At the DFT-PBE level, Mg2CdZnO4 (P3m1) (P3m1 order with 10% unlike pairs) shows an average volume per atom of 13 Å³/atom.
According to DFT (r2SCAN), orthorhombic hafnium zirconium oxide HfZrO4 (Cmmm, no. 65) has an average volume per atom of 13 Å³/atom.
According to DFT-PBE, cubic palladium germanide PdGe (P213, no. 198) has an average volume per atom of 16 Å³/atom. Measurements on PdGe (Pnma) find a volume of 15.75 Å³/atom (diffraction).
At the DFT-PBEsol level, Cu2CoSnS4 (Fmm2) (+1% uniaxial strain along [001]) shows an average volume per atom of 19 Å³/atom. Experiment gives unstrained Cu2CoSnS4 (I-42m) a volume of 19.63 Å³/atom (diffraction).
According to MS2, tetragonal barium calcium zirconium oxide BaCaZr2O6 (I-42m, no. 121) has an average volume per atom of 14 Å³/atom.
At the optB88-vdW level, PbZnS2 (P-6m2) shows an average volume per atom of 29 Å³/atom.
According to DFT-PBE, Ge3Si3N8 (C2) has an average volume per atom of 11 Å³/atom.
According to SCAN, trigonal lead germanide PbGe7 (P3m1, no. 156) has an average volume per atom of 25 Å³/atom.
According to DFT-PBEsol, orthorhombic Ga2AlNAs2 (Imm2, no. 44) has an average volume per atom of 18 Å³/atom.
At the PET-OMat-S (machine-learned potential) level, orthorhombic intermetallic MoRu3 (Imm2, no. 44) shows an average volume per atom of 14 Å³/atom.
According to DFT-PBEsol, trigonal titanium niobium aluminum carbide TiNbAlC (P-3m1, no. 164) (-1.2% uniaxial strain along [1-100]) has an average volume per atom of 14 Å³/atom.
At the DFT-PBEsol level, monoclinic Sc3BN4 (C2/m, no. 12) shows an average volume per atom of 10 Å³/atom.